Computed values

Rh₂Pd [Immm]
functional: HSE12s
calculated Eg: 0.00 eV

InAu₅ [P4/mmm]
functional: PET-OMAD-S (machine-learned potential)
remark: without LO-TO splitting
highest optical phonon frequency at Γ: 147 cm⁻¹

Al₃TaTi₂ [P2/m]
functional: GGA-PBEsol
atomic volume: 16.0 A^3/atom

PbSn₂Ca₃Te₆ [C2/m], (001)-plane biaxial strain: +1%
functional: PET-OMAD-S (machine-learned potential)
E_strained − E_unstrained: 1.598 meV atom⁻¹
average of the two in-plane principal stresses (tension taken as positive): 0.797 GPa

Lu2VAsO8 [I-4m2]
functional: r2SCAN+D3(BJ)-ATM
hole effective mass mh* harmonically averaged over directions: 5.837 m0
highest Γ-point phonon frequency of the simulation cell: 924.2 cm⁻¹

ZnNbHfC [P-3m1]
functional: MS-PBEl
E_f: -0.46 eV per atom

ilmenite-type TiZnO₃
functional: HSE06+BSE
Eb^exc of the direct-exciton ground state: 0.530 eV
excitation energy of the lowest-lying bright excitonic state: 4.263 eV
index of refraction at 589 nm (excitons included): 2.333

FeLaGe₃ [I4mm], (001)-plane biaxial strain: -1.5%
functional: r²SCAN
atomic volume: 18.4 A^3/atom
experiment: unstrained FeLaGe3 (I4mm): volume 19.01 Å³/atom (295 K, diffraction)

Nb3SeTe8 [C2/m], +1.12% shear strain between [100] and [010]
functional: optB88-vdW
density of states within about 0.4 eV of the Fermi energy: 0.750 states/eV per atom
E_strained − E_unstrained: 0.100 meV atom⁻¹
stress in shear: 0.097 GPa

Sc₂SbTe [P-6m2], at the lattice parameters of Sc₂SbSe
functional: LDA
calculated Eg: 0.00 eV

PdRhO₂ delafossite, uniaxial [11-20] strain of -3%, laterally clamped
functional: r²SCAN
calculated Eg: 0.00 eV
experiment: unstrained PdRhO2 (R-3m): band gap 0 eV (metallic, no gap)

Mo₅Ta₃ [P4/mmm]
functional: HSE
calculated Eg: 0.00 eV

Ta10SiGe [C2/m]
functional: MS1
remark: doubtful: it includes the strain energy of another functional's geometry
E_f: -0.10 eV per atom

CuAu₂FrSe₂ [C2/m], at the lattice parameters of FrAu₂CuS₂
functional: r²SCAN
mean NN distance: 2.558 Å
average distance from the Se site to its 3 nearest neighbors: 2.396 Å

Ag₂CuSc [P4mm]
functional: GGA-PBEsol
remark: without LO-TO splitting
highest optical phonon frequency at Γ: 223 cm⁻¹

Sn₃SiO₈ [P-4m2], under 2.5 GPa
functional: rigid-ion Morse (force field)
atomic volume: 12.1 A^3/atom